{"formula": "MgTi2Mo", "sg": "P4/mmm", "xc": "DFT-r2SCAN", "remark": "doubtful", "Drude ħω_p (c-axis component) [eV]": 3.085}
{"formula": "Zr3Lu", "sg": "P-6m2", "xc": "DFT-r2SCAN", "remark": "doubtful", "Drude ħω_p (c-axis component) [eV]": 1.985, "out-of-plane (c-axis) ρλ product [10⁻¹⁶ Ω m²]": 37.03}
{"formula": "Ba2Zn2GeSn", "sg": "P-6m2", "xc": "DFT-PBEsol", "remark": "doubtful", "Drude ħω_p (c-axis component) [eV]": 1.087}
{"formula": "Sc2ZrN3", "sg": "P-3m1", "xc": "DFT-r2SCAN", "remark": "doubtful: two programs disagree under PBEsol", "Drude ħω_p (c-axis component) [eV]": 3.544}
{"formula": "PdZr2N", "sg": "R-3m", "xc": "DFT-PBEsol", "remark": "doubtful", "Drude ħω_p (c-axis component) [eV]": 2.459, "out-of-plane (c-axis) ρλ product [10⁻¹⁶ Ω m²]": 28.22}
{"formula": "BaCaZn2Ag2", "sg": "P-3m1", "xc": "DFT-PBEsol", "remark": "doubtful", "Drude ħω_p (c-axis component) [eV]": 2.689, "out-of-plane (c-axis) ρλ product [10⁻¹⁶ Ω m²]": 30.81}
{"formula": "BaCu2In", "sg": "R-3m", "xc": "DFT-r2SCAN", "remark": "doubtful", "Drude ħω_p (c-axis component) [eV]": 2.038, "out-of-plane (c-axis) ρλ product [10⁻¹⁶ Ω m²]": 56.21}
{"formula": "Cu2AgZn3", "sg": "P4/mmm", "xc": "DFT-r2SCAN", "remark": "doubtful", "Drude ħω_p (c-axis component) [eV]": 8.917}
{"formula": "Au2NiSc3", "sg": "P4/mmm", "xc": "DFT-r2SCAN", "remark": "doubtful", "Drude ħω_p (c-axis component) [eV]": 4.699}
{"formula": "Sc3NiIn2", "sg": "P4/mmm", "xc": "DFT-PBEsol", "Drude ħω_p (c-axis component) [eV]": 3.820, "directionally averaged resistivity–mean free path product [10⁻¹⁶ Ω m²]": 14.31, "basal-plane ρλ [10⁻¹⁶ Ω m²]": 13.68, "out-of-plane (c-axis) ρλ product [10⁻¹⁶ Ω m²]": 15.77, "Poisson's ratio (Hill)": 0.278, "longitudinal sound speed in the polycrystalline material [km/s]": 4.906}
{"formula": "Ba2CuZnGe2", "sg": "P-6m2", "xc": "DFT-PBEsol", "remark": "doubtful", "Drude ħω_p (c-axis component) [eV]": 0.611, "out-of-plane (c-axis) ρλ product [10⁻¹⁶ Ω m²]": 306.5}
{"formula": "AlGa2N2As", "sg": "P3m1", "xc": "DFT-PBEsol", "remark": "doubtful", "Drude ħω_p (c-axis component) [eV]": 2.982, "out-of-plane (c-axis) ρλ product [10⁻¹⁶ Ω m²]": 31.88}
{"formula": "ZnZr5", "sg": "P4/mmm", "xc": "DFT-PBEsol", "remark": "doubtful", "Drude ħω_p (c-axis component) [eV]": 2.891}
{"formula": "ZnPt3", "sg": "I4/mmm", "xc": "DFT-r2SCAN", "remark": "doubtful", "Drude ħω_p (c-axis component) [eV]": 4.457}
{"formula": "NiRuMo2", "sg": "I4/mmm", "xc": "DFT-PBEsol", "Drude ħω_p (c-axis component) [eV]": 6.012, "directionally averaged resistivity–mean free path product [10⁻¹⁶ Ω m²]": 7.569, "basal-plane ρλ [10⁻¹⁶ Ω m²]": 6.865, "out-of-plane (c-axis) ρλ product [10⁻¹⁶ Ω m²]": 9.521, "E − E(P4/mmm) [meV atom⁻¹]": 11.77, "Poisson's ratio (Hill)": 0.300}
{"formula": "ditantalum silicide", "sg": "P4/nmm", "xc": "DFT-r2SCAN", "remark": "doubtful", "Drude ħω_p (c-axis component) [eV]": 3.787, "out-of-plane (c-axis) ρλ product [10⁻¹⁶ Ω m²]": 17.59}
{"formula": "bcc elemental tantalum", "case": "+2% uniaxial strain along [001]", "xc": "DFT (LDA)", "Drude ħω_p (c-axis component) [eV]": 8.732, "directionally averaged resistivity–mean free path product [10⁻¹⁶ Ω m²]": 4.211, "basal-plane ρλ [10⁻¹⁶ Ω m²]": 4.132, "out-of-plane (c-axis) ρλ product [10⁻¹⁶ Ω m²]": 4.379, "lab value": "unstrained Ta (Im-3m): plasma energy = 7.2 eV (295 K, Drude fit)"}
{"formula": "La2Cu2I", "sg": "P-6m2", "case": "on the lattice of La2Ni2I", "xc": "DFT-PBEsol", "remark": "doubtful: two programs disagree under PBEsol", "Drude ħω_p (c-axis component) [eV]": 1.930, "out-of-plane (c-axis) ρλ product [10⁻¹⁶ Ω m²]": 41.33}
{"formula": "ZrNbN", "sg": "P4/nmm", "case": "on the lattice of NbMoN", "xc": "DFT-r2SCAN", "remark": "doubtful", "Drude ħω_p (c-axis component) [eV]": 3.720}
{"formula": "PtCu2Nb", "sg": "P4/mmm", "xc": "DFT-PBEsol", "remark": "doubtful", "Drude ħω_p (c-axis component) [eV]": 4.159, "out-of-plane (c-axis) ρλ product [10⁻¹⁶ Ω m²]": 9.338}
{"formula": "Ti2CAs", "sg": "R3m", "xc": "DFT-PBEsol", "remark": "doubtful", "Drude ħω_p (c-axis component) [eV]": 5.106, "out-of-plane (c-axis) ρλ product [10⁻¹⁶ Ω m²]": 8.668}
{"formula": "Al3AgBa", "sg": "I4mm", "xc": "DFT-PBEsol", "remark": "doubtful", "Drude ħω_p (c-axis component) [eV]": 4.234}
{"formula": "InMg2N", "sg": "R-3m", "xc": "DFT-r2SCAN", "remark": "doubtful", "Drude ħω_p (c-axis component) [eV]": 1.929, "out-of-plane (c-axis) ρλ product [10⁻¹⁶ Ω m²]": 73.29}
{"formula": "Ta2AsP", "sg": "R3m", "xc": "DFT-PBEsol", "remark": "doubtful", "Drude ħω_p (c-axis component) [eV]": 4.196, "out-of-plane (c-axis) ρλ product [10⁻¹⁶ Ω m²]": 14.59}
{"formula": "vanadium aluminium carbide", "sg": "R3m", "xc": "DFT-PBEsol", "Drude ħω_p (c-axis component) [eV]": 2.189, "directionally averaged resistivity–mean free path product [10⁻¹⁶ Ω m²]": 11.94, "basal-plane ρλ [10⁻¹⁶ Ω m²]": 9.015, "out-of-plane (c-axis) ρλ product [10⁻¹⁶ Ω m²]": 34.05, "E − E(P63/mmc) [meV atom⁻¹]": 13.10, "Poisson's ratio (Hill)": 0.196, "lab value": "V2AlC (211 MAX phase, P63/mmc): Poisson's ratio = 0.2"}
{"formula": "RhW4", "sg": "R-3m", "case": "on the lattice of Nb4Rh", "xc": "DFT-PBEsol", "remark": "doubtful", "Drude ħω_p (c-axis component) [eV]": 5.373}
{"formula": "Ti2Y", "sg": "R-3m", "case": "on the lattice of YSc2", "xc": "DFT-r2SCAN", "remark": "doubtful", "Drude ħω_p (c-axis component) [eV]": 1.589}
{"formula": "CuMo2Ti2", "sg": "I4/mmm", "xc": "DFT-PBEsol", "remark": "doubtful", "Drude ħω_p (c-axis component) [eV]": 3.161, "out-of-plane (c-axis) ρλ product [10⁻¹⁶ Ω m²]": 16.65}
{"formula": "Zn2PdHf", "sg": "P4/mmm", "xc": "DFT-r2SCAN", "remark": "doubtful", "Drude ħω_p (c-axis component) [eV]": 4.126}
{"formula": "strontium disilicide", "sg": "P-3m1", "xc": "DFT-PBEsol", "Drude ħω_p (c-axis component) [eV]": 2.890, "directionally averaged resistivity–mean free path product [10⁻¹⁶ Ω m²]": 28.56, "basal-plane ρλ [10⁻¹⁶ Ω m²]": 25.20, "out-of-plane (c-axis) ρλ product [10⁻¹⁶ Ω m²]": 38.97, "E − E(I41/amd) [meV atom⁻¹]": 16.70, "Poisson's ratio (Hill)": 0.250}
{"formula": "CuAuLa2Ge2", "sg": "P3m1", "xc": "DFT-r2SCAN", "remark": "doubtful", "Drude ħω_p (c-axis component) [eV]": 0.755, "out-of-plane (c-axis) ρλ product [10⁻¹⁶ Ω m²]": 236.7}
{"formula": "MgBa2", "sg": "I4/mmm", "xc": "DFT-PBEsol", "remark": "doubtful", "Drude ħω_p (c-axis component) [eV]": 2.502}